Calculated properties

Q: What does PET-MAD-S 1.6 (machine-learned potential) give for a neutral Sr-on-Bi antisite in Sr6PtBi2 (P-62m) (27-atom cell, from the pure elements)?
A: The ΔE_f is 4.14 eV.

Task: estimate the optB88-vdW result for aluminum-site cobalt in G-phase Al12Mn (8.33% Co).
Answer: N(E) within ~0.4 eV of E_F 0.493 states/eV per atom

Task: estimate the TM result for Mg3RhPd2Ga3 (P-62m).
Answer: N(E) within ~0.4 eV of E_F 0.418 states/eV per atom

Task: estimate the GGA-PBEsol result for a neutral cadmium vacancy in ordered Cd0.25Zn0.75S0.75Se0.25 (No. 156) (32-atom cell, from the pure elements).
Answer: ΔE_f 3.37 eV

Q: What does r2SCAN+D3(BJ) give for a neutral boron vacancy in B2F8V (No. 12) (33-atom cell)?
A: The theoretical largest gap near E_F is 2.457 eV and the theoretical occupied-unoccupied gap is 0.000 eV.

Task: estimate the r2SCAN+SOC result for the Ir2MgSn2 (0001) surface (No. 164) (10.8 Å film) (remark: doubtful: it includes the strain energy of another functional's geometry).
Answer: surface energy σ 0.87 J/m^2

Task: estimate the GGA-PBEsol result for AsNi3S (No. 26).
Answer: N(E) within ~0.2 eV of E_F 0.701 states/eV per atom, polycrystalline shear modulus in the Voigt-Reuss-Hill approximation 23.59 GPa, Young's modulus E in the Hill approximation 67.08 GPa, Voigt-Reuss-Hill Poisson ratio ν_VRH 0.422, aggregate compressional wave velocity V_P 5.004 km s⁻¹ and isotropic aggregate V_S 1.839 km s⁻¹

Task: estimate the GGA-PBEsol result for OSbYZn (No. 129).
Answer: polycrystalline shear modulus in the Voigt-Reuss-Hill approximation 25.62 GPa, Young's modulus E in the Hill approximation 68.89 GPa, second-order elastic constant C11 169.1 GPa, second-order elastic constant C12 32.87 GPa and second-order elastic constant C13 42.22 GPa

Task: estimate the MACE-MPA-0 (machine-learned potential) result for Fe2Mn2NiPd2 (No. 107).
Answer: ΔE_f 0.00 eV/atom

Q: What does GGA-PBEsol give for hexagonal SZn?
A: The hole effective mass m_h* harmonically averaged over directions is 0.438 m_0.
Experimentally, SZn (P63mc) has a hole mass of 0.49 m_e (in the basal plane, top).

Task: estimate the HSE03 result for ζ′-Au5Sn.
Answer: N(E) within ~0.4 eV of E_F 0.227 states/eV per atom

Task: estimate the HSE06 result for a neutral Li-on-Fe antisite in LiFeO3 (R-3) (40-atom cell) (remark: doubtful).
Answer: theoretical largest gap near E_F 0.790 eV

Task: estimate the r2SCAN+D3(BJ)-ATM result for an isolated sheet of BiGaSb2Te6 (No. 8) (1 layer).
Answer: conduction band minimum below the vacuum level 4.41 eV

Task: estimate the HSE06 result for BaO32PbTa15 (No. 146).
Answer: theoretical bandgap energy 0.00 eV

Q: What does PBEsol+DMFT give for RhAl3 (P63/mmc)?
A: The largest long-lived d-shell local moment in the paramagnetic state is 0.000 Bohr magnetons, the maximum instantaneous local moment of a d shell is 1.109 Bohr magnetons and the quasiparticle mass enhancement is 1.016.

Q: What does r²SCAN give for ordered Mg0.8Zn0.2S0.2Se0.8 (No. 1)?
A: The volume per atom is 24.7 Å3/atom.

Task: estimate the HSE06 result for the (10-10) surface of AgAlO2 (P63/mmc) (5.0 Å film).
Answer: conduction band minimum below the vacuum level 3.26 eV

Task: estimate the HSE06 result for the AlNb5Sn2 (101) surface (No. 140) (6.9 Å film).
Answer: work function 3.98 eV

Task: estimate the PET-MAD-S 1.6 (machine-learned potential) result for MgPt4Sc5 (No. 123).
Answer: polycrystalline shear modulus in the Voigt-Reuss-Hill approximation 33.92 GPa, Young's modulus E in the Hill approximation 90.53 GPa, second-order elastic constant C11 135.6 GPa, second-order elastic constant C12 89.31 GPa, second-order elastic constant C13 79.32 GPa and second-order elastic constant C33 89.18 GPa

Task: estimate the PET-OMat-S (machine-learned potential) result for ZrTi3Ni8 (Immm).
Answer: bulk modulus K 162 GPa

Q: What does GGA-PBEsol give for a neutral N-on-P antisite in InB4N4P (R3m) (40-atom cell)?
A: The N(E) within ~0.4 eV of E_F is 0.154 states/eV per atom.

Q: What does r²SCAN give for the BaS4Ti (001) surface (No. 15) (11.1 Å film)?
A: The VBM depth below vacuum is 5.45 eV.

Q: What does HSE06 give for CGaMo2 (No. 160)?
A: The theoretical bandgap energy is 0.00 eV.
In the lab, CGaMo2 (MAX phase) shows a band gap of 0 eV (a metal, no gap).

Q: What does r²SCAN give for a (110)-cut slab of PdPtScZr (about 9 Å thick, with Ag for the outermost Pd)?
A: The theoretical bandgap energy is 0.00 eV.